DFT results

DFT-r2SCAN gives orthorhombic Sc6MgNi2(100) [Immm] (non-spin-polarized) a work function of 3.01 eV.
r²SCAN+rVV10 predicts that B1 LiBr has a density of 3.58 g/cm³, an energy above competing phases of -927 meV/atom and a cohesive energy of 3.29 eV/atom. Experimentally, LiBr (Fm-3m) has a density of 3464 kg/m³ (298 K) and a cohesive energy of 3.231 eV per atom.
DFT-r2SCAN predicts that triclinic CuIn3Se5 [P1] has an energy of formation of -0.63 eV/atom.
DFT-HSE06 gives triclinic CaAs2P [P-1] a calculated least direct gap of 0.29 eV, a calculated band gap with spin-orbit coupling of 0.29 eV, a density of 4.11 g/cm³ and an energy above competing phases of 7 meV/atom.
DFT-r2SCAN gives A15 V3Pt (wavelength: 633, thickness: 10) a least plasma energy over polarisations of 2.36 eV, a ratio of the second-greatest to the greatest of the three principal plasma energies of 0.95, a reflectance at 633 nm of 69 %, a plasmonic quality −ε1/ε2 at 633 nm of 0.26, a lightness L* of 86 and a redness a* of 0.00.
isotropic Eliashberg theory in r²SCAN predicts that hcp Mg [P63/mmc] (spin-orbit: if heavy) has a superconducting temperature by isotropic Eliashberg theory in r2SCAN, with any correction for spin-orbit coupling of 0.0 K.
HSE06, on the structure from r²SCAN+U, of the electrons alone, at long wavelengths predicts that tetragonal CrTiSbO6 [P4_2nm] has a birefringence of 0.159 and a refractive index of 2.212.
HSE06, intrinsic part, bands filled at 300 K gives trigonal BiPd2Te3 [P3m1] a spin Hall conductivity in HSE06 of 281 ħ/e S/cm and a spin Hall conductivity in HSE06 with the spin along its own flow of 102 ħ/e S/cm.
DFT-r2SCAN gives orthorhombic SrY2O4 [Pnma] a lattice thermal conductivity in r2SCAN at 300 K in the best direction of 7.13 W/(m K).
DFT-r2SCAN predicts that tetragonal ordered Cd0.75Zn0.25Se(110) [I-42m] has a surface energy of 0.38 J/m2.
r²SCAN, from the Fermi surface predicts that monoclinic Ni3In4 [C2/m] has a mean plasma frequency of 5.41 eV.
Boltzmann equation in r²SCAN, with Sc's mass set to 138.9 gives monoclinic ScV3O9 [P2_1/m] (temperature: 300, mass of: Sc, mass: 138.9) a share of the lattice thermal conductivity that is tunnelling between modes at 300 K by the Boltzmann equation in r2SCAN, with one element's mass changed of 13.49 %, a share of the heat-carrying phonons' scattering that is by four-phonon collisions at 300 K by the Boltzmann equation in r2SCAN, with one element's mass changed of 7.5 %, a free path beyond which half of the heat is carried at 300 K by the Boltzmann equation in r2SCAN, with one element's mass changed of 35.6 nm, a lattice thermal conductivity along a at 300 K by the Boltzmann equation in r2SCAN, with one element's mass changed of 3.04 W/(m K), a lattice thermal conductivity along b at 300 K by the Boltzmann equation in r2SCAN, with one element's mass changed of 3.98 W/(m K) and a lattice thermal conductivity along c at 300 K by the Boltzmann equation in r2SCAN, with one element's mass changed of 3.07 W/(m K).
HSEsol predicts that tetragonal Rb2CdSnS4 [I-42m] has a net moment of 0.00 μB/atom.
r²SCAN+DMFT at 600 K with a fixed double counting, paramagnetic, with an assumed rate for phonons predicts that ScMn4Al8 [I4/mmm] (remark: with mostly assumed scattering) has a resistivity at 600 K by DMFT of 79 μΩ cm.
HSE06, of the electrons alone, at long wavelengths predicts that trigonal Mg4Mo2O9 [P-3c1] has a refractive index of 2.125 and a birefringence of 0.291.
r²SCAN+rVV10 predicts that orthorhombic ordered GeSe0.75S0.25 [Pmn2_1] has a density of 5.21 g/cm³, an energy above competing phases of 75 meV/atom and a cohesive energy of 3.60 eV/atom.
optB86b-vdW predicts that hexagonal CdP2 [P6_3/mmc] (non-spin-polarized) has a volume of 21.4 Å³/atom. In experiments on CdP2 (Pna21), the volume is 23.07 Å³/atom (diffraction).
r²SCAN+U gives rhombohedral TbFeO3(2-1-13) [R-3] a surface energy of 0.97 J/m2.
DFT-r2SCAN gives kusachiite (Bi2CuO4) a bulk modulus of 61 GPa.
DFT-r2SCAN gives Y2Rh3Al [R-3m] a shear modulus of 50 GPa and a Young's modulus of 135 GPa.
DFT-r2SCAN predicts that rhombohedral Ca3BiO6 [R-3] has a shear modulus of 22 GPa and a Young's modulus of 61 GPa.
HSE06, with r²SCAN's spin-orbit correction gives InAlSeS2 [Cc] (wavelength: 193, thickness: 2000, diameter: 80, bias: 5, gap: HSE06, bands: semilocal) a calculated band gap in the photodiode of 2.72 eV.
DFT-r2SCAN predicts that orthorhombic RhPdSn(201) [Pnma] has a work function of 4.60 eV.
DFT-r2SCAN predicts that the (0001) surface of Ti4Al2ON [P-3m1] has a work function of 4.64 eV.